Calculated properties

At the PBEsol level, Sn₃TeSe₃S₂ in R3, rhombohedral shows a density of 5.570 g cm⁻³, an average nearest-neighbor distance of 2.663 Å, a unit-cell edge length a of 6.602 Å, a unit cell dimension c of 18.60 Å and a mean distance between the tin site and the 6 closest atoms of 2.711 Å.
According to PBE, zinc blende CuBr has a me* of 0.13 mₑ. Measurements on CuBr (F-43m) find an electron mass of 0.21 m_e (zinc blende).
At the PBEsol level, Sb10Te3 in R-3m (+3% biaxial strain in the (0001) plane) shows a unit-cell edge length a of 4.445 Å, a unit cell dimension c of 71.30 Å, a density of 6.534 g cm⁻³, an average nearest-neighbor distance of 3.004 Å, a minimum first-shell distance around Te of 3.041 Å and a distance from Te to its farthest first-shell neighbor of 3.398 Å. When unstrained Sb10Te3 (R-3m) is measured, a = 4.289, c = 75.51 Å (293 K, diffraction).
According to PBE+U, spinel MgFe₂O₄ has a max. atomic spin moment ms of 4.310 μ_B. As measured, MgFe2O4 (Fd-3m) has an ordered moment of 3.89 μB (spinel, for Fe, Fe3+ on tetrahedral A site, 14 mol% Mg on A sites, neutron diffraction).
At the SevenNet-0 (machine-learned potential) level, Ta₅HfC₃Si₃ in Cm, monoclinic shows a VRH shear modulus G of 68.41 GPa and a VRH-averaged elastic modulus E of 183.9 GPa.
At the r²SCAN level, Ba₂HfPbO₆ in Cmmm, orthorhombic (with the lattice vectors of Sr₂HfPbO₆) shows a me* of 0.23 mₑ.
According to PBEsol, ordered Ca₀.₅Sr₀.₅ZrO₃ in P4/mmm, tetragonal has a density of 4.865 g cm⁻³, an average nearest-neighbor distance of 2.223 Å, a unit-cell edge length a of 5.809 Å, a unit cell dimension c of 4.107 Å and a mean distance between the zirconium site and the 6 closest atoms of 2.054 Å.
At the GFN1-xTB (tight binding) level, PbBiSbTe4 in I-4m2 (at 4 GPa) shows a V/N of 30 Å³/atom.
At the PET-OMat-S (machine-learned potential) level, VGeO₄ in I4₁md, tetragonal shows a VRH shear modulus G of 118.1 GPa, a VRH-averaged elastic modulus E of 300.5 GPa, an elastic stiffness constant C11 of 447.1 GPa, an elastic stiffness constant C12 of 24.54 GPa, an elastic stiffness constant C13 of 156.8 GPa and an elastic stiffness constant C33 of 423.5 GPa.
According to PBE+D3(BJ), GaAlO3 in R3m (-2% uniaxial strain along [1-100]) has a V/N of 10 Å³/atom.
According to PBEsol, LiMoSO in R3m, rhombohedral has a near-Fermi-level density of states (DOS, window half-width ≈ 0.2 eV) of 0.369 states/eV per atom and a mean magnitude of the group velocity on the Fermi surface of 4.743 10⁵ m/s.
At the LDA level, SrTiI₂ in P3̄m1, trigonal shows a calculated energy gap of 0.0 eV.
At the AM05 level, NiHfO₃ in R3̄, rhombohedral (remark: doubtful) shows a mh* (harmonic average over directions) of 7.274 mₑ.
According to PBE, C₅Si in P3m1, trigonal (+1.5% biaxial strain parallel to (0001), zero out-of-plane strain) has a mh* (harmonic average over directions) of 0.521 mₑ.
According to PET-MAD-S 1.6 (machine-learned potential), Cu3Au-type PaIr₃ (-2.4% (001) biaxial strain) has a lowest q = 0 optical phonon frequency ν_opt (minus sign if imaginary) of 112.2 cm-1.
At the r²SCAN level, NbTi2TaSi4 in Pmmm (at 16 GPa) shows a V/N of 14 Å³/atom.
At the r²SCAN level, SnCr2O4 in Ama2 shows a max. atomic spin moment ms of 2.920 μ_B.
According to EAM (force field), PtCu₅Al₂ in R3̄m, rhombohedral has a lowest q = 0 optical phonon frequency ν_opt (minus sign if imaginary) of 68.34 cm-1.
According to PBEsol, beta-Ga₂O₃ in C2/m, monoclinic ([010] axis strained uniaxially by +2%) has a V/N of 11 Å³/atom. Experimentally, unstrained Ga2O3 (C2/m) has a volume of 10.44 Å³/atom (273 K, diffraction).
According to rev-vdW-DF2, Ge₂Bi₂Te₅ in R3m, rhombohedral (+2% biaxial strain parallel to (0001), zero out-of-plane strain) has an E(ε) − E(0) of 6.308 meV atom⁻¹ and an average in-plane stress (tensile positive) of 1.580 GPa.
According to LDA, BeBrCl in Ima2 (-2% uniaxial strain along [001]) has a calculated energy gap of 5.5 eV.
At the PBEsol level, Ba2AlTaO6 in Fm-3m shows a V/N of 13 Å³/atom.
According to PET-OMat-S (machine-learned potential), YNi₃ in Pm3̄m, cubic (remark: without LO-TO splitting) has a highest Γ-point phonon frequency of 232 cm-1.
At the MACE-MPA-0 (machine-learned potential) level, ordered ScIn₀.₅Al₀.₅O₃ in P6̄m2, hexagonal (remark: without LO-TO splitting) shows a highest Γ-point phonon frequency of 737 cm-1.
According to PBE+D3(BJ), Hf₃S₄Se₂ in P3̄m1, trigonal (-1% (0001) biaxial strain) has a unit-cell edge length a of 3.601 Å, a unit cell dimension c of 17.67 Å, a density of 6.875 g cm⁻³, an average nearest-neighbor distance of 2.573 Å, a minimum first-shell distance around Se of 2.645 Å and a distance from Se to its farthest first-shell neighbor of 2.645 Å.
According to PET-OMAD-S (machine-learned potential), TiMoRu2 in P4/mmm has a B0 of 250 GPa.
According to LDA, GeSiN₂O in Cm, monoclinic (+3% (001) biaxial strain) has a V/N of 13 Å³/atom.
According to PBE, ordered Cs₀.₅K₀.₅Cl in R3̄m, rhombohedral (+1% (0001) biaxial strain) has a V/N of 38 Å³/atom.
At the PBEsol0 level, zinc blende GaAs in F4̄3m, cubic shows a calculated minimum vertical band gap of 1.735 eV. In experiments on it, the band gap is 1.42 eV (300 K, bulk).
At the HSEsol level, a 2D sheet of Ti₃SnSe₈ (remark: doubtful: the run may have ended in a false, metastable or unconverged electronic or spin state) shows a calculated energy gap of 0.2 eV.
At the PBEsol level, CuAlSSe in Pmm2, orthorhombic shows a calculated energy gap of 1.0 eV.
According to HSE06, ordered LaCl₁.₅Br₁.₅ in P6̄, hexagonal has a calculated minimum vertical band gap of 5.044 eV.